Task: estimate the DFT (r2SCAN) result for Sr2Mg2CuP3 in P63/mmc.
Answer: E_form -1.1 eV per atom

Q: What does r2SCAN+rVV10 give for Na₂KPO₄ in P2₁/m (remark: without LO-TO splitting)?
A: The highest Γ-point phonon frequency is 1076 cm^-1.

Q: What does DFT (r2SCAN) give for GaTeCl in Pnnm?
A: The V/N is 30 Å3/atom.
In experiments on GaTeCl (Pnnm), the volume is 28.80 Å³/atom (diffraction).

Q: What does DFT (r2SCAN) give for In₂PtLi in Fm-3m?
A: The spectral width of the transparent region above the lowest plasmon frequency is 1.07 eV, the spectral width of the hyperbolic region is 0.00 eV, the CIELAB chroma C*ab is 7, the L* is 73, the a* value is -6 and the b* (yellowness/blueness) is -4.

Q: What does DFT (r2SCAN) give for AlGaK in P4/nmm?
A: The D_calc is 2.80 g cm⁻³, the energy above the lowest-energy combination of other phases is 45 meV per atom and the DOS at EF is 0.49 per eV per atom.

Q: What does DFT (r2SCAN) give for Sn₂CdP₂ in I4₁/amd?
A: The D_calc is 4.95 g cm⁻³, the energy above the lowest-energy combination of other phases is 90 meV per atom, the atomisation energy per atom is 2.91 eV per atom and the DOS at EF is 0.20 per eV per atom.

Task: estimate the r2SCAN, of the electrons alone, at long wavelengths result for ilmenite-type TiMgO₃.
Answer: index of refraction (n) 2.093 and linear birefringence 0.271
In the lab, TiMgO3 (R-3) shows a refractive index of 2.19 (geikielite (hexagonal), mean index).

Q: What does a calculation of effective masses (r2SCAN on HSE06's structure, without spin-orbit coupling) give for CdSnTeO6 in P312?
A: The hole effective mass in the lightest direction is 2.37 m_e, the mh* along the heaviest direction is 7.41 m_e, the energy separation to the next band at the valence band maximum is 0.19 eV, the minimum CB to CB+1 separation ΔE_min around the CBM is 4.28 eV and the smallest energy separation to the next band among states near the valence band maximum is 0.01 eV.